Computed values

## NiS in Fm-3m
r2SCAN, quasi-harmonic to first order results
α$_{V}$/3 at 300 K (r2SCAN): 12.9 ppm/°C
mean linear CTE (300–1000 K, r2SCAN): 13.4 ppm/°C
average Grüneisen parameter at 300 K (r2SCAN): 1.51
r2SCAN thermal pressure coefficient at 300 K: 4.12 MPa/K
expt.: NiS (R3m): linear thermal expansion coefficient = 14.5 10⁻⁶/K (295 K)

## ZrW2N4 in Cc
r2SCAN, quasi-harmonic to first order results
α$_{V}$/3 at 300 K (r2SCAN): 3.6 ppm/°C
mean linear CTE (300–1000 K, r2SCAN): 4.7 ppm/°C
average Grüneisen parameter at 300 K (r2SCAN): 1.17
r2SCAN thermal pressure coefficient at 300 K: 2.93 MPa/K

## Y2B5 in P21/c
r2SCAN, quasi-harmonic to first order results
α$_{V}$/3 at 300 K (r2SCAN): 5.7 ppm/°C
mean linear CTE (300–1000 K, r2SCAN): 7.6 ppm/°C
average Grüneisen parameter at 300 K (r2SCAN): 1.02
r2SCAN thermal pressure coefficient at 300 K: 2.16 MPa/K

## YThB5 in P21/c
r2SCAN, quasi-harmonic to first order results
α$_{V}$/3 at 300 K (r2SCAN): 5.8 ppm/°C
mean linear CTE (300–1000 K, r2SCAN): 7.6 ppm/°C
average Grüneisen parameter at 300 K (r2SCAN): 1.12
r2SCAN thermal pressure coefficient at 300 K: 2.37 MPa/K

## B2 Mg1 O6 Zr1 in R$\bar{3}$
r2SCAN, quasi-harmonic to first order results
α$_{V}$/3 at 300 K (r2SCAN): 6.4 ppm/°C
mean linear CTE (300–1000 K, r2SCAN): 8.0 ppm/°C
average Grüneisen parameter at 300 K (r2SCAN): 1.03
r2SCAN thermal pressure coefficient at 300 K: 2.69 MPa/K

## Tl5VO5 in P1
r2SCAN+rVV10, quasi-harmonic to first order results
α$_{V}$/3 at 300 K (r2SCAN): 23.1 ppm/°C
average Grüneisen parameter at 300 K (r2SCAN): 1.01
r2SCAN thermal pressure coefficient at 300 K: 1.78 MPa/K

## O7 Pb2 Sb2 in Ima2
r2SCAN, quasi-harmonic to first order results
α$_{V}$/3 at 300 K (r2SCAN): 4.3 ppm/°C
mean linear CTE (300–1000 K, r2SCAN): 5.3 ppm/°C
average Grüneisen parameter at 300 K (r2SCAN): 0.68
r2SCAN thermal pressure coefficient at 300 K: 1.58 MPa/K

## CmO$_{2}$ in Fm$\bar{3}$m
r2SCAN, quasi-harmonic to first order results
α$_{V}$/3 at 300 K (r2SCAN): 11.2 ppm/°C
mean linear CTE (300–1000 K, r2SCAN): 12.5 ppm/°C
average Grüneisen parameter at 300 K (r2SCAN): 2.00
r2SCAN thermal pressure coefficient at 300 K: 5.46 MPa/K

## Ca3 Ga4 O9 in Cmm2
r2SCAN, quasi-harmonic to first order results
α$_{V}$/3 at 300 K (r2SCAN): 7.2 ppm/°C
mean linear CTE (300–1000 K, r2SCAN): 8.6 ppm/°C
average Grüneisen parameter at 300 K (r2SCAN): 0.92
r2SCAN thermal pressure coefficient at 300 K: 2.19 MPa/K

## Ag6 Cu2 Si2 Zn3 in Pmma
r2SCAN, quasi-harmonic to first order results
α$_{V}$/3 at 300 K (r2SCAN): 20.2 ppm/°C
average Grüneisen parameter at 300 K (r2SCAN): 2.42
r2SCAN thermal pressure coefficient at 300 K: 6.17 MPa/K

## calcium ferrite-type CaAl2O4 in Pnma
r2SCAN, quasi-harmonic to first order results
α$_{V}$/3 at 300 K (r2SCAN): 8.1 ppm/°C
mean linear CTE (300–1000 K, r2SCAN): 10.1 ppm/°C
average Grüneisen parameter at 300 K (r2SCAN): 1.58
r2SCAN thermal pressure coefficient at 300 K: 4.81 MPa/K
expt.: CaAl2O4 (P21/c): linear thermal expansion coefficient = 6.8 10⁻⁶/K (273 to 1473 K)

## C1 Co1 Y1 in P4$_{2}$/mmc
r2SCAN, quasi-harmonic to first order results
α$_{V}$/3 at 300 K (r2SCAN): 5.7 ppm/°C
mean linear CTE (300–1000 K, r2SCAN): 6.7 ppm/°C
average Grüneisen parameter at 300 K (r2SCAN): 1.01
r2SCAN thermal pressure coefficient at 300 K: 2.23 MPa/K

## Al6 Ca4 O13 in I$\bar{4}$3m
r2SCAN, quasi-harmonic to first order results
α$_{V}$/3 at 300 K (r2SCAN): 1.5 ppm/°C
mean linear CTE (300–1000 K, r2SCAN): 3.1 ppm/°C
average Grüneisen parameter at 300 K (r2SCAN): 0.23
r2SCAN thermal pressure coefficient at 300 K: 0.45 MPa/K

## Al4 Fe1 N5 in I$\bar{4}$
r2SCAN, quasi-harmonic to first order results
α$_{V}$/3 at 300 K (r2SCAN): 3.1 ppm/°C
mean linear CTE (300–1000 K, r2SCAN): 4.9 ppm/°C
average Grüneisen parameter at 300 K (r2SCAN): 0.77
r2SCAN thermal pressure coefficient at 300 K: 1.87 MPa/K

## Ge1 Hf1 O4 in I4$_{1}$/amd
r2SCAN, quasi-harmonic to first order results
α$_{V}$/3 at 300 K (r2SCAN): 2.8 ppm/°C
mean linear CTE (300–1000 K, r2SCAN): 3.8 ppm/°C
average Grüneisen parameter at 300 K (r2SCAN): 0.69
r2SCAN thermal pressure coefficient at 300 K: 1.78 MPa/K